crystal	space group	system	theory	volume per atom [Å³ per atom]	experiment
Ti$_{2}$WMoS$_{2}$Se$_{6}$	Pmm2	-	HSE06+D3(BJ)	19.0	-
BaY2O2	I4/mmm	-	DFT (PBEsol)	27.9	-
TeSe5	C2	-	DFT (PBEsol)	25.4	-
Ta2NbRh	P4/mmm	-	vdW-DF-cx	16.6	-
Sc$_{6}$O	P$\bar{3}$1m	-	r2SCAN+D3(BJ)-ATM	20.7	-
La$_{2}$Ni	I4/mcm	-	PET-OMat-S (machine-learned potential)	26.6	-
ordered Mg$_{0.5}$Zn$_{0.5}$S	R3m	(0001) biaxial strain, ε = -1.5%	DFT (PBEsol)	20.4	-
LaAg	Cmcm	-	DFT (r2SCAN)	28.7	LaAg (Pm-3m): volume 26.58 Å³/atom (diffraction)
chalcopyrite AgAlTe$_{2}$	-	-	PET-MAD-S 1.6+D3(BJ) (machine-learned potential)	30.1	volume 29.31 Å³/atom (diffraction)
B2 CoAl	Pm-3m	-	AM05	11.2	-
Sr4As2BrI	R-3m	-	hybrid DFT (HSE06)	34.9	-
RuPtAl$_{2}$	Pmmm	-	MACE-MPA-0 (machine-learned potential)	13.9	-